Computed values

Formula & Symmetry & System & expt. & Functional & Result \\
\hline
orthorhombic InCa2 & Cmc21 & - & - & BEEF-vdW & E_form -0.2 eV per atom \\
LiNbO3-type lithium tantalate & - & under uniaxial strain of -1% in the [1-100] direction & unstrained LiTaO3 (R3c): volume 10.56 Å³/atom (diffraction) & GGA-PBEsol & mean atomic volume 10 Å³/atom \\
ZnV2O6 & Amm2 & - & - & r²SCAN & E_form -2.3 eV per atom \\
tetragonal Cu4Zr6TiY & I4mm & - & - & r²SCAN & E_form -0.1 eV per atom \\